First-principles data

Task: estimate the GGA-PBEsol result for Al<sub>2</sub>O<sub>6</sub>ScY (P4/mmm).
Answer: volume 9.7 Å³ per atom

Q: What does GGA-PBE give for cubic perovskite barium zirconium oxide (-1.2% biaxial strain in the (110) plane)?
A: The energy relative to the unstrained cell is 4.348 meV/atom and the mean in-plane stress, positive in tension is -3.787 GPa.

Q: What does CHGNet 0.3.0 (machine-learned potential) give for AlN (Fm-3m)?
A: The shear modulus (Hill average) is 135.8 GPa, the Young's modulus (Hill average) is 336.9 GPa, the elastic constant C11 is 310.0 GPa, the elastic constant C12 is 169.0 GPa, the elastic constant C44 is 210.3 GPa and the Poisson's ratio (Hill average) is 0.240.
Experimentally, AlN (P63mc) has a shear modulus of 126 GPa (ceramic, hot-pressed), a Young's modulus of 310 GPa (ceramic, 99.8% pure) and a Poisson's ratio of 0.25 (ceramic, 298 K).

Task: estimate the PET-OMat-S (machine-learned potential) result for Co<sub>4</sub>LuY (F-43m).
Answer: volume 14.9 Å³ per atom

Q: What does GFN1-xTB (tight binding) give for AlAs<sub>5</sub>Ga<sub>6</sub>P<sub>2</sub> (R3m)?
A: The volume is 23.2 Å³ per atom.

Task: estimate the MACE-MPA-0 (machine-learned potential) result for COTi<sub>2</sub> (R-3m).
Answer: lowest optical phonon at the zone centre (negative if imaginary) 184.5 cm⁻¹

Q: What does GGA-PBE give for ordered FeSn<sub>0.25</sub>Ge<sub>1.75</sub> (Amm2) (-2% biaxial strain in the (100) plane)?
A: The net moment is 0.34 μB per atom.

Task: estimate the GGA-PBE result for Ba<sub>2</sub>C<sub>4</sub>Mn<sub>5</sub> (Fmm2).
Answer: volume 13.0 Å³ per atom

Q: What does PET-OMat-S (machine-learned potential) give for Ti2Pt2AlP (R3m)?
A: The bulk modulus is 138 GPa.

Q: What does PBE+D3(BJ)-ATM give for rock-salt TiN (Fm-3m)?
A: The density of states within about 0.2 eV of the Fermi level is 0.413 states/eV per atom and the mean Fermi velocity is 7.165 10⁵ m/s.

Q: What does PW91 give for Hf<sub>2</sub>O<sub>8</sub>TiV (Cm)?
A: The energy of formation is -3.15 eV per atom.

Q: What does WC give for ordered KCl<sub>0.6</sub>Br<sub>0.4</sub> (R-3m) (remark: doubtful: it includes the strain energy of another functional's geometry)?
A: The energy of formation is -2.19 eV per atom.

Task: estimate the CHGNet 0.3.0 (machine-learned potential) result for Fe2Se3O9 (P63/m) (-1.5% uniaxial strain along [0001]) (remark: not the ground state).
Answer: energy relative to the unstrained cell 0.639 meV/atom and uniaxial stress, positive in tension -0.778 GPa

Task: estimate the MACE-MPA-0 (machine-learned potential) result for antiferrodistortive strontium titanium trioxide.
Answer: energy relative to the P63/mmc structure -42.61 meV/atom

Q: What does PET-OMAD-S+D3(BJ) (machine-learned potential) give for cadmium dichloride (Fm-3m)?
A: The energy of formation is -0.99 eV per atom.
Experiment gives CdCl2 (R-3m) a formation enthalpy of -391.5 kJ/mol (298 K).

Q: What does GGA-PBEsol give for ScNbO4 (Cmmm) (on the lattice of YNbO4)?
A: The computed band gap is 2.03 eV.
When unstrained ScNbO4 (monoclinic wolframite-type, P2/c) is measured, the band gap is 4.8 eV (powder, UV-vis diffuse reflectance).

Q: What does DFT-LDA give for SnPb2CGe2 (P3m1)?
A: The density of states within about 0.2 eV of the Fermi level is 0.404 states/eV per atom.

Task: estimate the GGA-PBEsol result for hexagonal-diamond germanium (P6<sub>3</sub>/mmc) (-1.6% biaxial strain in the (10-10) plane).
Answer: volume 22.4 Å³ per atom
As measured, unstrained Ge (Fd-3m) has a volume of 22.63 Å³/atom (298 K, diffraction).

Task: estimate the DFT-LDA result for Cu<sub>2</sub>Te<sub>2</sub>Tl (I4/mmm) (+1% biaxial strain in the (001) plane, other dimensions held).
Answer: computed band gap 0.00 eV

Task: estimate the DFT-LDA result for S<sub>2</sub>Te<sub>2</sub>TiW (P-6m2) (at 6 GPa).
Answer: density of states within about 0.2 eV of the Fermi level 0.606 states/eV per atom and largest spin moment on one atom 0.000 μB

Q: What does DFT-LDA give for CoCr<sub>4</sub>O<sub>8</sub>Zn (F-43m) (remark: doubtful: it includes the strain energy of another functional's geometry)?
A: The energy of formation is -1.85 eV per atom.

Q: What does RPBE give for HfTiO4 (I-4m2) (+0.5% biaxial strain in the (110) plane) (remark: doubtful)?
A: The hole mass (harmonic mean over directions) is 2.804 m_e.

Q: What does GW (G0W0 from LDA) give for zinc-blende ZnS?
A: The computed smallest direct gap is 3.349 eV.
As measured, ZnS (F-43m) has a band gap of 3.8 eV (sphalerite, p-type).

Q: What does WC give for MoSiC2 (P-4m2) (+3% biaxial strain in the (001) plane, other dimensions held)?
A: The computed band gap is 0.00 eV.